Calculated properties

[DFT-HSE06] zircon-type LuO4V: electronic dielectric constant = 3.83, frequency of the softest optical mode at the Brillouin-zone center = 105 1/cm, max. Gamma-point phonon frequency (incl. LO/TO splitting) = 995 1/cm
[DFT-r2SCAN] C15 LuNi2: cell volume per atom = 14.3 Å³ per atom; vs lab value: volume = 14.81 Å³/atom (diffraction)
[DFT-r2SCAN] Zn2SiO5 in Imm2, (010) surface: E_surf = 1.00 J m-2
[r²SCAN+rVV10] SbSe2 in No. 164: formation energy from the elements = -0.18 eV per atom